HfTiSe6, two-dimensional structure, lattice fixed to that of HfTiS6 | HSE06 | computed energy gap: 0.00 eV
Sn3Si3P8 [P-6, no. 174], at 0.5 gigapascals | r2SCAN | computed energy gap: 0.00 eV
In2GaAlO6 [R3, no. 146], lattice fixed to that of Sc2GaAlO6 | HSE06 | computed energy gap: 4.25 eV
Rb2SnF6 [Fm-3m, no. 225] | r2SCAN0 | computed energy gap: 9.23 eV
tetragonal BaTiO3 [P4mm], +0.75% biaxial strain in the (001) plane | GW (G0W0 from PBE) | computed energy gap: 3.27 eV [experiment: BaTiO3 (P4mm): band gap 3.2 eV (undoped)]
Ca2OsH6 [Fm-3m, no. 225] | HSE06 | computed energy gap: 4.06 eV
MnTiCl6, two-dimensional structure, in-plane ε_xx = ε_yy = +2.4% | HSEsol | computed energy gap: 2.42 eV
LaLuNb2O8 [C2, no. 5] | HSE06@PBE | computed energy gap: 5.67 eV
Mg7SiN6 [Ibam, no. 72], +0.8% (001) biaxial strain | PBE | computed energy gap: 1.50 eV
Sn2GeSi5 [Cm, no. 8], +1% strain applied along the [100] axis | PBEsol | computed energy gap: 0.00 eV
CsInCl2 [Cmcm, no. 63], +3% [100]/[001] shear strain | PBE | computed energy gap: 1.95 eV
VNi3N [Pm-3m, no. 221] | revPBE | computed energy gap: 0.00 eV
Mo4Se5Te3 [Pm, no. 6] | r2SCAN+D3(BJ)-ATM | computed energy gap: 0.90 eV
Ga2NP [Amm2, no. 38] | LDA | computed energy gap: 0.00 eV
MgNiTi2O6 [R3, no. 146], -1% (0001) biaxial strain | HSE06 | computed energy gap: 4.32 eV
HfZrO4 [P-4m2], +3% biaxial strain in the (100) plane | HSE06 | computed energy gap: 5.88 eV
low cristobalite (SiO2) | PBE0@PBE | computed energy gap: 8.17 eV [experiment: SiO2 (quartz, P3121): band gap 9.0 eV (approximate)]
SnGe2O6 [C2], +2.4% biaxial strain in the (001) plane, other dimensions held | HSE06@PBE | computed energy gap: 4.45 eV
Al2PAs [P3m1, no. 156] | PBE0 | computed energy gap: 3.10 eV
MgZn3O4 [Amm2, no. 38] | PBE0@PBE | computed energy gap: 3.86 eV [experiment: MgZn3O4 (alloy, P63mc): band gap 3.83 eV (film, optical absorption)]
tetradymite-type Sb2SeTe2 [R-3m, no. 166] | HSE06 (remark: doubtful: the step to a band edge, which was taken from another method's bands, may not hold here) | computed energy gap: 0.00 eV [experiment: band gap 0.34 eV (296 K, optical transmission)]
Janus SnSSe, -1.6% (0001) biaxial strain | HSE06@PBE | computed energy gap: 1.35 eV [experiment: SnSSe (alloy, P-3m1): band gap 1.59 eV (nanostructure, diffuse reflectance)]
cubic Li3Bi | HSE06 | computed energy gap: 0.82 eV [experiment: band gap 0.7 eV (thermal gap)]
TiMoSeTe3, two-dimensional structure | LDA | computed energy gap: 0.00 eV